Simulation summary

When Ta5NbC2N4 (Cm) (+1.5% uniaxial strain along [001]) is calculated with PBE, the density of states N(E) averaged over approximately E$_F$ ± 0.4 eV is 0.234 states/eV per atom, the E(ε) − E(0) is 3.164 meV/atom and the axial stress under uniaxial loading (tensile positive) is 5.868 GPa.
When InAlS$_3$ (R32, no. 155) is calculated with PBEsol, the volume is 19.5 Å³ per atom.
We ran MACE-MPA-0 (machine-learned potential) on Li$_2$TaAsO$_6$ (R3, no. 146) and found that its elastic stiffness c44 is 127.5 GPa, its ν$_H$ is 0.201, its polycrystalline longitudinal sound velocity is 6.939 km s⁻¹, its transverse elastic wave velocity in the polycrystal is 4.247 km s⁻¹ and its Debye temperature Θ$_D$ from the average sound velocity is 649.0 K.
When a nanosheet of molybdenum diselenide is calculated with rev-vdW-DF2, the conduction band minimum below the vacuum level is 3.98 eV.
We ran PET-MAD-S 1.6+D3(BJ) (machine-learned potential) on HfPtS4 (P2/m) (+1% biaxial strain in the (100) plane) and found that its E(ε) − E(0) is 1.698 meV/atom and its mean in-plane normal stress in the tension-positive convention is 1.312 GPa.
When Ca$_7$NiPt$_2$O$_{12}$ (R32, no. 155) is calculated with PBE+U, the length of lattice vector a is 9.343 Å and the lattice constant c is 11.16 Å.
When copper nickel tin sulfide (I$\bar{4}$, no. 82) (ε$_{biax}$ = -2.25% in the (001) plane, all other strains zero) is calculated with SevenNet-l3i5 (machine-learned potential), the E(ε) − E(0) is 9.637 meV/atom and the mean in-plane normal stress in the tension-positive convention is -3.719 GPa.
We ran PBE on PbGeC$_2$ (P$\bar{4}$m2, no. 115) and found that its direction-averaged hole mass m$_h$ (harmonic mean) is 0.122 m_0.
We ran PBE on AgCuAl2 (Pmm2) (+4.5% uniaxial strain along [001], other dimensions held) and found that its density of states N(E) averaged over approximately E$_F$ ± 0.2 eV is 0.286 states/eV per atom, its average band velocity magnitude at E$_F$ is 8.328 10⁵ m/s, its E(ε) − E(0) is 11.00 meV/atom and its axial stress under uniaxial loading (tensile positive) is 4.721 GPa.
We ran HSE06 on Zn$_2$SnSiO$_6$ (R3, no. 146) and found that its theoretical electronic band gap is 4.29 eV.
When Sr2SeSO2 (Cc) (+3% biaxial strain in the (001) plane) is calculated with GLLB-SC, the electron band mass is 0.74 m_0.
When TiC (Fm-3m) is measured, the volume is 10.13 Å³/atom (diffraction). When titanium monocarbide (P6$_3$/mmc, no. 194) is calculated with GFN1-xTB (tight binding), the volume is 11.6 Å³ per atom.
We ran PET-OMAD-S (machine-learned potential) on TiVGe$_2$Si$_2$ (F222, no. 22) (uniaxial [100] strain of +1.6%) and found that its E(ε) − E(0) is 2.869 meV/atom and its axial stress under uniaxial loading (tensile positive) is 3.993 GPa.
Experiment gives unstrained Li2CoCl4 (Cmmm) an ordered moment of 2.1 μB (for Co, 1.5 K, zero-field neutron powder diffraction). We ran PBE on Li$_2$CoCl$_4$ (Cmmm, no. 65) (-4.5% equibiaxial strain in (001)) and found that its highest spin magnetic moment among all atomic sites is 2.506 μ_B, its E(ε) − E(0) is 14.68 meV/atom and its mean in-plane normal stress in the tension-positive convention is -2.784 GPa.
In the lab, TaC (Fm-3m) shows a formation enthalpy of -146.5 kJ/mol, or -0.7592 eV/atom (298 K). We ran MACE-MPA-0 (machine-learned potential) on tantalum monocarbide (P6$_3$/mmc, no. 194) and found that its ΔH$_f$ is -0.35 eV/atom.
We ran r2SCAN+D3(BJ) on ZrTiCl$_8$ (P2, no. 3) (remark: doubtful) and found that its direction-averaged hole mass m$_h$ (harmonic mean) is 1.876 m_0.
Experimentally, Pd (Fm-3m) has a bulk modulus of 180.8 GPa (fcc). When palladium is calculated with MEAM (force field), the incompressibility is 196 GPa.
When orthorhombic ZnSiN2 (Pna21) (-1.5% uniaxial strain along [100]) is calculated with MACE-MPA-0+D3(BJ) (machine-learned potential), the E(ε) − E(0) is 2.119 meV/atom and the axial stress under uniaxial loading (tensile positive) is -4.330 GPa.
We ran PBE on Sr2WO5 (Pnma) and found that its volume is 14.2 Å³ per atom.
We ran PBEsol on B20 RuGe (P2$_1$3, no. 198) and found that its volume is 14.1 Å³ per atom.
When tetragonal perovskite PTO (-2% equibiaxial strain in (110)) is calculated with PBE, the out-of-plane strain normal to (110) is 0.894 %.
We ran HSE03 on CrAuO$_2$ (R$\bar{3}$m, no. 166) (under 10 GPa pressure) and found that its net magnetization is 0.75 Bohr magnetons per atom.
We ran PBE on NaLiIr$_2$O$_4$ (P2/m, no. 10) (-2.4% equibiaxial strain in (010)) (remark: doubtful) and found that its direction-averaged hole mass m$_h$ (harmonic mean) is 2.629 m_0.
We ran HSE06 on a nanosheet of Sn$_3$S$_2$Se$_4$ (-0.8% in-plane biaxial strain) (remark: doubtful) and found that its conduction band minimum below the vacuum level is 4.87 eV.
When CuSiP$_2$ (I$\bar{4}$2d, no. 122) (-1.2% equibiaxial strain in (001)) is calculated with LDA, the theoretical electronic band gap is 0.00 eV.
We ran PBE on Ga$_6$PAs$_5$ (Cm, no. 8) (-1.5% equibiaxial strain in (001)) and found that its electron band mass is 0.03 m_0.
We ran SevenNet-0 (machine-learned potential) on PdPtTe$_2$ (P$\bar{3}$m1, no. 164) and found that its G$_H$ is 8.38 GPa, its Young's modulus E in the Hill approximation is 24.48 GPa, its elastic stiffness c11 is 118.2 GPa, its elastic stiffness c12 is 100.5 GPa, its elastic stiffness c13 is 92.99 GPa and its elastic stiffness c33 is 116.8 GPa.
We ran LDA on Fe3Co2Mn (P-3m1) and found that its net magnetization is 2.04 Bohr magnetons per atom.
When GeCSe$_4$ (Cc, no. 9) is calculated with PBE, the ΔH$_f$ is 0.26 eV/atom.
When Mg$_6$CdZnO$_8$ (P2/m, no. 10) (ε$_{biax}$ = +1.5% in the (010) plane, all other strains zero) is calculated with GLLB-SC, the theoretical minimum direct energy gap is 4.851 eV.
When MgCdTe$_2$ (R3m, no. 160) (ε$_{biax}$ = -3% in the (0001) plane, all other strains zero) is calculated with PBEsol, the direction-averaged hole mass m$_h$ (harmonic mean) is 0.259 m_0, the E(ε) − E(0) is 18.94 meV/atom and the mean in-plane normal stress in the tension-positive convention is -3.075 GPa.
We ran LDA on InAlN2 (P3m1) (+1.5% uniaxial strain along [0001]) and found that its electron band mass is 0.13 m_0.